DFT results

Compound; Space group; Functional; Poisson's ratio (Hill average); Longitudinal speed of sound in a polycrystal [km/s]; Transverse speed of sound in a polycrystal [km/s]; Elastic Debye temperature [K]; lab value
magnesium titanium trioxide (MgTiO3); No. 221; PBE+U; 0.293; 9.153; 4.951; 732.6; "MgTiO3 (R-3): Debye temperature 687 K (from elastic constants, from the density and sound velocities measured by Liebermann); MgTiO3 (ilmenite structure, R-3): longitudinal speed of sound 8.38 km/s (polycrystal), transverse speed of sound 4.49 km/s (polycrystal)"
Ir3Pt; No. 221; DFT (PBE); 0.285; 4.910; 2.691; 364.1; -